In experiments on C10H12Br2CuN4O2 (P-1) at ambient pressure, the volume is 10.84 Å³/atom (123 K, diffraction). At the BEEF-vdW level, C10H12Br2CuN4O2 (space group P-1) (at 4 GPa) shows a cell volume per atom of 9.7 A^3/atom.

At the r2SCAN-L level, Pd2Pt2La4As3P (space group C2) shows a computed bandgap of 0.00 eV.